crystal	symmetry	case	method	remark	highest optical phonon frequency at Γ [cm⁻¹]	observed
Sc2Ga2AlN5	#119	-	PET-OMAD-S (machine-learned potential)	without LO-TO splitting	722	-
ordered Ga0.75In0.25Sb	#160	-	PBEsol	doubtful: the cell isn't fully relaxed; without LO-TO splitting	248	-
alpha-PbO2-type TiO2	-	-	LDA	without LO-TO splitting	834	TiO2 (rutile, P42/mnm): highest zone-centre phonon 826 cm⁻¹ (single crystal, B2g mode)
Nb2C	P-3m1	-	PBEsol	without LO-TO splitting	633	-
CaH2	Pnma	on the lattice of SrH2	PBEsol	without LO-TO splitting	931	-
Te8Se	#5	-	PBEsol	without LO-TO splitting	158	-
Mg2Cu3Au	R-3m	-	SevenNet-0 (machine-learned potential)	without LO-TO splitting	296	-
Fe2CoPd	P4/mmm	-4.5% biaxial strain in the (001) plane, other dimensions held	PET-OMat-S (machine-learned potential)	without LO-TO splitting	256	-
ordered CdS0.6Te0.4	#160	-	PBE	without LO-TO splitting	271	-
epsilon-FeSi	P213	-1.6% uniaxial strain along [111]	PBEsol	without LO-TO splitting	496	unstrained FeSi (cubic, P213): highest zone-centre phonon 466 cm⁻¹ (single crystal, 20 K, infrared reflectivity with Kramers-Kronig analysis)
ordered Mg0.5Hg0.5Se	#160	+1.6% biaxial strain in the (0001) plane, other dimensions held	PBE	without LO-TO splitting	249	-
SnO	-	atomically thin sheet, +4.8% uniaxial strain along a shortest lattice vector	PBE	without LO-TO splitting	509	-